Q: What does r2SCAN give for ZnMn2TiO6 in R3 ((0001) in-plane biaxial strain of -1.5%)?
A: The largest local magnetic moment (spin contribution) is 4.111 μ_B, the energy difference ΔE with respect to the unstrained lattice is 5.514 meV atom⁻¹ and the average in-plane stress (σ_xx + σ_yy)/2 (tensile > 0) is -5.842 GPa.

Q: What does CAM-B3LYP give for Na2BiFeO4 in P2/m?
A: The largest local magnetic moment (spin contribution) is 4.173 μ_B.

Q: What does HSE06 give for ScPtCo2 in P4/mmm (spins parallel)?
A: The largest local magnetic moment (spin contribution) is 1.759 μ_B.

Task: estimate the PBEsol result for BaFe2As4O14 in C2/c (remark: not the ground state).
Answer: largest local magnetic moment (spin contribution) 3.940 μ_B

Task: estimate the HSEsol result for Ca2NiN2 in I4/mmm.
Answer: largest local magnetic moment (spin contribution) 1.234 μ_B

Task: estimate the LMBJ result for CrRuP in Pnma (at 2.5 GPa).
Answer: largest local magnetic moment (spin contribution) 2.661 μ_B

Q: What does HSE06 give for copper manganese tin sulfide in Aem2 (in the Cu2HgSnS4 lattice)?
A: The largest local magnetic moment (spin contribution) is 4.442 μ_B.
As measured, unstrained Cu2MnSnS4 (I-42m) has an ordered moment of 4.28 μB (single crystal, for Mn, 2 K, single-crystal neutron diffraction).

Q: What does r2SCAN+D3(BJ) give for C6H15Cl3CuN2O in Pna21 (at 0.5 GPa)?
A: The largest local magnetic moment (spin contribution) is 0.633 μ_B.

Q: What does HSE06 give for double perovskite Sr2CrSbO6 in C2/m (↑↑↓ spin order)?
A: The largest local magnetic moment (spin contribution) is 2.818 μ_B and the relative energy (ferromagnetic start = 0) is 0.949 meV per Cr atom.
Measurements on Sr2CrSbO6 (P-1) find an ordered moment of 2.368 μB (for Cr, 2 K, neutron powder diffraction).

Q: What does PBEsol give for KRuO3 in P21/c ((001) in-plane biaxial strain of +0.5%) (remark: doubtful: the cell isn't fully relaxed)?
A: The largest local magnetic moment (spin contribution) is 0.109 μ_B, the energy difference ΔE with respect to the unstrained lattice is -0.230 meV atom⁻¹ and the average in-plane stress (σ_xx + σ_yy)/2 (tensile > 0) is 0.546 GPa.

Q: What does PBEsol give for CaIrO3-type manganese metagermanate (remark: not the ground state)?
A: The largest local magnetic moment (spin contribution) is 4.447 μ_B.
When MnGeO3 (orthopyroxene (enstatite type), Pbca) is measured, the ordered moment is 4.37 μB (for Mn, 1.1 K, first Mn sublattice, neutron diffraction).

Task: estimate the TASK result for Ba2FeF6 in I4/mmm.
Answer: largest local magnetic moment (spin contribution) 3.749 μ_B
In experiments on Ba2FeF6 (I4/mmm), the ordered moment is 3.46 μB (for Fe, 4.2 K).